{"formula": "ilmenite-type CaSnO3", "case": "-3% biaxial strain parallel to (0001)", "xc": "DFT (PBEsol)", "volume per atom [A^3/atom]": 12.9, "experiment": "unstrained CaSnO3 (R-3): volume 13.29 Å³/atom (diffraction)"}
{"formula": "Ag2In4BiSbS4", "sg": "C222", "xc": "DFT-LDA", "volume per atom [A^3/atom]": 27.0}
{"formula": "orthorhombic LaCuAg3Si2", "sg": "No. 38", "case": "+1.5% biaxial strain parallel to (001)", "xc": "DFT (PBEsol)", "volume per atom [A^3/atom]": 17.8}
{"formula": "Ta2MoO8", "sg": "Cmm2", "xc": "DFT (PBEsol)", "volume per atom [A^3/atom]": 13.8}
{"formula": "orthorhombic Sc6Co2Ru3", "sg": "No. 71", "xc": "SevenNet-l3i5 (machine-learned potential)", "volume per atom [A^3/atom]": 17.7}
{"formula": "Nb3MoAs6", "sg": "Cm", "case": "at 3 GPa", "xc": "DFT (PBEsol)", "volume per atom [A^3/atom]": 17.6}
{"formula": "monoclinic Cu4LiAl", "sg": "No. 12", "case": "-1% uniaxial deformation along [001]", "xc": "PET-OMat-S (machine-learned potential)", "volume per atom [A^3/atom]": 12.3}
{"formula": "monoclinic Si", "sg": "No. 12", "xc": "CHGNet 0.3.0 (machine-learned potential)", "volume per atom [A^3/atom]": 21.5, "experiment": "Si (Fd-3m): volume 20.02 Å³/atom (300 K, diffraction)"}
{"formula": "NaAuSe", "sg": "Cmme", "xc": "DFT (PBEsol)", "volume per atom [A^3/atom]": 25.8}
{"formula": "α-CdP2", "case": "-1% biaxial strain parallel to (100)", "xc": "r2SCAN meta-GGA", "volume per atom [A^3/atom]": 23.1, "experiment": "unstrained CdP2 (Pna21): volume 23.07 Å³/atom (diffraction)"}
{"formula": "tetragonal Cu3CdSn2O6", "sg": "No. 99", "xc": "rev-vdW-DF2", "volume per atom [A^3/atom]": 13.0}
{"formula": "monoclinic Ba2LaNbO6", "sg": "No. 12", "case": "-3% uniaxial deformation along [010]", "xc": "DFT (PBEsol)", "volume per atom [A^3/atom]": 15.6, "experiment": "unstrained Ba2LaNbO6 (C2/m): volume 16.10 Å³/atom (diffraction)"}
{"formula": "monoclinic Cs4ZnCdSb2H2", "sg": "No. 6", "case": "-0.5% uniaxial deformation along [001]", "xc": "DFT (PBEsol)", "volume per atom [A^3/atom]": 35.8}
{"formula": "tetragonal Pb3CdS4", "sg": "No. 123", "xc": "DFT-LDA", "volume per atom [A^3/atom]": 24.0}
{"formula": "rhombohedral LaAlO3", "sg": "No. 167", "xc": "HSE06 hybrid DFT", "volume per atom [A^3/atom]": 10.8, "experiment": "volume 11.05 Å³/atom (diffraction)"}
{"formula": "HTT La2NiO4", "case": "+4.5% uniaxial deformation along [001]", "xc": "DFT (PBEsol)", "remark": "not the ground state; doubtful", "volume per atom [A^3/atom]": 13.1, "experiment": "unstrained La2NiO4 (I4/mmm): volume 13.52 Å³/atom (diffraction)"}
{"formula": "tetragonal Fe2B", "sg": "No. 140", "xc": "r2SCAN+rVV10", "remark": "doubtful", "volume per atom [A^3/atom]": 9.1, "experiment": "volume 9.24 Å³/atom (diffraction)"}
{"formula": "cubic Sc6In2N", "sg": "No. 225", "case": "+3% biaxial strain parallel to (111)", "xc": "PET-OMat-S (machine-learned potential)", "volume per atom [A^3/atom]": 21.5}
{"formula": "monoclinic C4Br2F6Te", "sg": "No. 15", "case": "at 1.5 GPa", "xc": "rVV10", "volume per atom [A^3/atom]": 16.4}
{"formula": "orthorhombic Al3PAs2", "sg": "No. 71", "xc": "HSE06 hybrid DFT", "volume per atom [A^3/atom]": 17.4}
{"formula": "triclinic C9H5N", "sg": "No. 2", "case": "at 1 GPa", "xc": "r2SCAN+D3(BJ)", "volume per atom [A^3/atom]": 10.0, "experiment": "C9H5N (P-1) at ambient pressure: volume 11.28 Å³/atom (120 K, diffraction)"}
{"formula": "Fr3KBr4", "sg": "Cmmm", "case": "+1.5% uniaxial strain along [010]", "xc": "PET-MAD-S 1.6 (machine-learned potential)", "remark": "doubtful: it relaxed to a cell whose proportions differ from the given one's by over 8%", "volume per atom [A^3/atom]": 48.2}
{"formula": "triclinic C34H20F4O2", "sg": "No. 2", "case": "at 3 GPa", "xc": "r2SCAN+D3(BJ)", "volume per atom [A^3/atom]": 8.5, "experiment": "C34H20F4O2 (P-1) at ambient pressure: volume 10.09 Å³/atom (93 K, diffraction)"}
{"formula": "monoclinic Si2Ge3C", "sg": "No. 8", "xc": "SevenNet-0 (machine-learned potential)", "remark": "doubtful: it relaxed to a cell whose proportions differ from the given one's by over 8%", "volume per atom [A^3/atom]": 17.2}
{"formula": "body-centered cubic Sr", "xc": "r2SCAN meta-GGA", "volume per atom [A^3/atom]": 55.7, "experiment": "Sr (Fm-3m): volume 56.32 Å³/atom (diffraction)"}
{"formula": "triclinic AuScBrI3", "sg": "No. 1", "xc": "r2SCAN+rVV10", "volume per atom [A^3/atom]": 38.3}
{"formula": "monoclinic Ca3V2O8", "sg": "No. 12", "xc": "MACE-MPA-0 (machine-learned potential)", "volume per atom [A^3/atom]": 13.7}
{"formula": "LiGa2PSe2", "sg": "I-4m2", "xc": "DFT (PBEsol)", "volume per atom [A^3/atom]": 21.9}
{"formula": "cubic CaAlBr6", "sg": "No. 225", "xc": "r2SCAN meta-GGA", "volume per atom [A^3/atom]": 38.0}
{"formula": "RhSn2", "sg": "Cmce", "case": "-1% biaxial strain in the (010) plane", "xc": "r2SCAN meta-GGA", "volume per atom [A^3/atom]": 20.3, "experiment": "unstrained RhSn2 (I4/mcm): volume 19.37 Å³/atom (diffraction)"}
{"formula": "monoclinic Ag2In2STe3", "sg": "No. 5", "case": "at 3 GPa", "xc": "HSE06 hybrid DFT", "volume per atom [A^3/atom]": 29.7}
{"formula": "trigonal TiSn3SSe7", "sg": "No. 156", "xc": "DFT-LDA", "volume per atom [A^3/atom]": 23.2}